MnAu4 (I4/m): theory against experiment

Net moment
- calculated, PBE: 0.832 μB/atom
- calculated, r²SCAN+SOC: 0.867 μB/atom
- calculated, r²SCAN+rVV10: 0.865 μB/atom
- calculated, SCAN: 0.858 μB/atom
- calculated, WC: 0.828 μB/atom
- calculated, HISS: 0.911 μB/atom
- calculated, LDA: 0.805 μB/atom
- calculated, AM05: 0.829 μB/atom
- calculated, HSE06: 0.897 μB/atom
- calculated, PBEsol: 0.814 μB/atom
- calculated, PBEsol+SOC: 0.824 μB/atom
- calculated, LDA (VWN): 0.816 μB/atom
- calculated, BEEF-vdW: 0.854 μB/atom
- calculated, r2SCAN: 0.87 μB/atom
- measured: 0.83 μB (saturation moment per atom, Ni4Mo type, extrapolated to 0 K)
- measured: 0.82 μB (saturation moment per atom, tetragonal Ni4Mo-type, 4 K, SQUID magnetometry)

Lattice constant a
- calculated, r2SCAN: 6.521 Å
- calculated, PBEsol: 6.429 Å
- calculated, PBE: 6.56 Å
- measured: 6.459 Å (tetragonal Ni4Mo-type, X-ray diffraction)
- measured: 6.45 Å (D1a)

Density
- calculated, r2SCAN: 16.42 g/cm³
- calculated, PBEsol: 17.11 g/cm³
- calculated, PBE: 16.18 g/cm³
- measured: 16.7 g/cm³ (ordered tetragonal)

Lattice constant c
- calculated, PBE: 4.016 Å
- calculated, PBEsol: 3.958 Å
- calculated, r2SCAN: 4.007 Å
- measured: 4.04 Å (Ni4Mo type, ordered, X-ray powder diffraction)